Calculated properties

Task: estimate the DFT (r2SCAN) result for MnCo3 (Pmmm).
Answer: DOS within ~0.2 eV of E_F 0.719 states/eV per atom, average band velocity magnitude at E_F 3.296 10⁵ m/s, spin polarization ratio near the Fermi energy -60.07 % and max. atomic spin moment m_s 3.321 Bohr magnetons
As measured, Co0.75Mn0.25 (alloy, Fm-3m) has an ordered moment of 0.6 μB (for Co, average moment).

Task: estimate the DFT (LDA) result for the (100) surface of PdNiGe2 (Pmn21) (3.5 Å film).
Answer: DOS within ~0.2 eV of E_F 0.611 states/eV per atom

Q: What does DFT (PBEsol) give for the O3-LiMoO2 (11-20) surface (t_film = 4.1 Å)?
A: The DOS within ~0.2 eV of E_F is 0.493 states/eV per atom.

Task: estimate the rev-vdW-DF2 result for a sheet of AsClTa (R3m) (thickness 1 layer).
Answer: DOS within ~0.2 eV of E_F 0.503 states/eV per atom

Task: estimate the r2SCAN+rVV10 result for the Co2Cu (001) surface (P2/m) (t_film = 12.1 Å).
Answer: DOS within ~0.2 eV of E_F 0.643 states/eV per atom, spin polarization ratio near the Fermi energy -54.76 % and max. atomic spin moment m_s 1.968 Bohr magnetons

Q: What does DFT (PBEsol) give for the CInZr2 MAX phase (10-10) surface (P63/mmc) (t_film = 11.5 Å)?
A: The DOS within ~0.2 eV of E_F is 0.582 states/eV per atom.

Q: What does DFT (PBE) give for WGeSi (I4mm)?
A: The DOS within ~0.2 eV of E_F is 0.177 states/eV per atom and the average band velocity magnitude at E_F is 4.772 10⁵ m/s.

Q: What does DFT (LDA) give for the C38-type AlGeMn (001) surface (t_film = 11.7 Å)?
A: The DOS within ~0.2 eV of E_F is 0.709 states/eV per atom, the spin polarization ratio near the Fermi energy is -31.14 % and the max. atomic spin moment m_s is 1.859 Bohr magnetons.

Q: What does DFT (r2SCAN) give for the Au2Sc (001) surface (I4/mmm) (t_film = 17.6 Å)?
A: The DOS within ~0.2 eV of E_F is 0.545 states/eV per atom.

Q: What does DFT (r2SCAN) give for Pt2AgCu3 (Amm2)?
A: The DOS within ~0.2 eV of E_F is 0.331 states/eV per atom.

Task: estimate the DFT (LDA) result for a (100)-oriented surface of O2V(R) (t_film = 11.3 Å).
Answer: DOS within ~0.2 eV of E_F 0.647 states/eV per atom

Q: What does DFT (r2SCAN) give for the tetragonal C2La (110) surface (I4/mmm) (t_film = 8.4 Å)?
A: The DOS within ~0.2 eV of E_F is 0.333 states/eV per atom.

Task: estimate the DFT (PBEsol) result for a (111) film of Cu (thickness ~10 Å, Ni replacing the outermost Cu atoms).
Answer: DOS within ~0.2 eV of E_F 0.995 states/eV per atom, spin polarization ratio near the Fermi energy -43.80 % and max. atomic spin moment m_s 0.310 Bohr magnetons

Task: estimate the RPBE result for InPb (R-3m).
Answer: DOS within ~0.2 eV of E_F 0.458 states/eV per atom and average band velocity magnitude at E_F 11.88 10⁵ m/s

Q: What does DFT (PBE) give for the GeIrPtSi (010) surface (P21/m) (t_film = 5.5 Å)?
A: The DOS within ~0.2 eV of E_F is 0.498 states/eV per atom.

Q: What does WC+SOC give for the bct In (001) surface (t_film = 11.3 Å)?
A: The DOS within ~0.2 eV of E_F is 0.528 states/eV per atom.

Task: estimate the DFT (PBE) result for the (100) surface of D023-ZrGa3 (I4/mmm) (8.0 Å film).
Answer: DOS within ~0.2 eV of E_F 0.358 states/eV per atom

Task: estimate the DFT (r2SCAN) result for the B2 AuZn (110) surface (Pm-3m) (t_film = 11.2 Å).
Answer: DOS within ~0.2 eV of E_F 0.249 states/eV per atom

Q: What does PW91 give for the rock-salt HNi (001) surface (t_film = 7.4 Å) (remark: doubtful)?
A: The DOS within ~0.2 eV of E_F is 0.536 states/eV per atom.

Task: estimate the r2SCAN+rVV10 result for Fe4Ni (I4/m).
Answer: DOS within ~0.2 eV of E_F 0.622 states/eV per atom, spin polarization ratio near the Fermi energy -56.68 % and max. atomic spin moment m_s 2.877 Bohr magnetons

Q: What does DFT (LDA) give for the B1 InN (110) surface (t_film = 8.2 Å)?
A: The DOS within ~0.2 eV of E_F is 0.243 states/eV per atom.

Q: What does DFT (PBEsol) give for the FeNi2Pt (110) surface (Imma) (t_film = 6.3 Å)?
A: The DOS within ~0.2 eV of E_F is 0.973 states/eV per atom, the spin polarization ratio near the Fermi energy is -56.75 % and the max. atomic spin moment m_s is 3.029 Bohr magnetons.

Task: estimate the DFT (PBEsol) result for the (001) surface of α-MoSi2 (I4/mmm) (15.7 Å film).
Answer: DOS within ~0.2 eV of E_F 0.253 states/eV per atom

Q: What does DFT (PBE) give for the CW (10-10) surface (P63/mmc) (t_film = 7.6 Å)?
A: The DOS within ~0.2 eV of E_F is 0.332 states/eV per atom.

Task: estimate the LDA (VWN) result for a (0001) film of Ir2Ni (about 13 Å thick ({111} on the underlying cubic axes), with Ru for the outermost Ir) (remark: doubtful).
Answer: DOS within ~0.2 eV of E_F 1.597 states/eV per atom and max. atomic spin moment m_s 0.000 Bohr magnetons

Task: estimate the DFT (LDA) result for C2TaZr (P4/mmm).
Answer: DOS within ~0.2 eV of E_F 0.291 states/eV per atom and average band velocity magnitude at E_F 7.273 10⁵ m/s

Q: What does AM05 give for C2WZr (P-6m2)?
A: The DOS within ~0.2 eV of E_F is 0.639 states/eV per atom and the average band velocity magnitude at E_F is 3.141 10⁵ m/s.

Q: What does DFT (LDA) give for the (0001) surface of rhombohedral Bi (R-3m) (15.5 Å film) (remark: doubtful)?
A: The DOS within ~0.2 eV of E_F is 0.116 states/eV per atom.

Task: estimate the DFT (r2SCAN) result for the α-Cr (001) surface (t_film = 7.0 Å) (remark: doubtful).
Answer: DOS within ~0.2 eV of E_F 1.630 states/eV per atom

Task: estimate the DFT (PBEsol) result for the Mo2Ta (100) surface (Fmmm) (t_film = 4.8 Å).
Answer: DOS within ~0.2 eV of E_F 1.504 states/eV per atom

Q: What does PBE+SOC give for a (100)-oriented surface of white tin (Sn) (t_film = 8.7 Å)?
A: The DOS within ~0.2 eV of E_F is 0.548 states/eV per atom.

Task: estimate the PBE+D3(BJ) result for a sheet of AlI2Pd5 (I4/mmm) (2L).
Answer: DOS within ~0.2 eV of E_F 0.435 states/eV per atom